Task: estimate the WC result for the (100) face of monoclinic CdMgO6Zn4 (C2/m) (6.5 Å slab) (remark: doubtful: it includes the strain energy of another functional's geometry).
Answer: specific surface energy 1.17 J m⁻²

Q: What does GAM give for PtAu7 (Fm-3m)?
A: The DOS near EF (about ±0.4 eV) is 0.261 states/eV per atom.

Q: What does PBEsol give for a neutral palladium-site vacancy (V_Pd) (4-fold site) in tetragonal AgGe4La2Pd3 (P-4m2) (simulation box of 30 atoms)?
A: The DOS near EF (about ±0.4 eV) is 0.485 states/eV per atom.

Q: What does r2SCAN+SOC give for tellurium substituting for selenium (Te_Se) in orthorhombic Sb3Sc4Se (Pmm2) (on 1 of 4 sublattice sites) (remark: doubtful: it includes the strain energy of another functional's geometry)?
A: The substitutional energy is 0.69 eV.

Q: What does r2SCAN+D3(BJ) give for the (100) surface of CaY2O2 (I4/mmm) (3.9 Å film)?
A: The vacuum work function is 2.82 eV.

Task: estimate the HISS result for a neutral gold-on-niobium antisite (Au_Nb) (next to 14 Nb) in tetragonal Au2Nb5 (I4/mmm) (simulation box of 35 atoms).
Answer: DOS near EF (about ±0.4 eV) 0.596 states/eV per atom

Q: What does PBEsol give for Ca5Sn3H (Fmmm)?
A: The DOS near EF (about ±0.4 eV) is 0.471 states/eV per atom.

Task: estimate the r2SCAN+SOC result for hexagonal In3Ir2Ti3 (P-62m).
Answer: DOS near EF (about ±0.4 eV) 0.444 states/eV per atom

Task: estimate the HSE06 result for silicon substituting for aluminum (Si_Al) (site 4 of 6) in monoclinic Al6As2P3Sb (Cm) (on 1 of 36 sublattice sites).
Answer: calculated widest gap in the density of states around EF 1.493 eV and calculated HOMO-LUMO energy gap ΔEHL 0.000 eV

Task: estimate the r2SCAN result for neutral interstitial iodine (I_i) in orthorhombic Cl2IV (Amm2) (simulation box of 32 atoms).
Answer: DOS near EF (about ±0.4 eV) 0.416 states/eV per atom, spin polarization P close to the Fermi level 93.72 %, total magnetic moment per cell 15 μB and maximum site-projected spin moment 1.913 μB

Task: estimate the HSE06 result for a neutral Si vacancy (site 6 of 7) in Si7C4Ge3 (P1) (28-atom cell) (remark: doubtful: the cell, or its vacuum, may be too small for this result).
Answer: DOS near EF (about ±0.4 eV) 0.154 states/eV per atom

Q: What does r2SCAN+D3(BJ) give for a freestanding sheet of rhombohedral S2Zr (R-3m) (number of layers: 1)?
A: The cleavage energy Ecl is 0.32 J m⁻².

Q: What does r2SCAN give for monoclinic O3Y2 (C2/m)?
A: The volume per atom is 13.8 Å^3/atom.
In experiments on O3Y2 (Ia-3), the volume is 14.90 Å³/atom (295 K, diffraction).

Q: What does r2SCAN give for a neutral palladium-site vacancy (V_Pd) (14-fold site) in rhombohedral InPd3Sc4 (R-3m) (simulation box of 32 atoms)?
A: The average outward breathing displacement of the defect's nearest neighbours is -0.004 Å and the maximum atomic displacement in the host lattice is 0.094 Å.

Task: estimate the LDA result for orthorhombic Al5AsSe4 (Immm).
Answer: volume per atom 18.9 Å^3/atom

Q: What does LDA give for monoclinic AgBr12CuPd2 (C2/m)?
A: The DOS near EF (about ±0.4 eV) is 0.618 states/eV per atom and the excess enthalpy over a mechanical mixture of C2/m PdCuBr6 and C2/m PdAgBr6 is 2.798 meV atom⁻¹.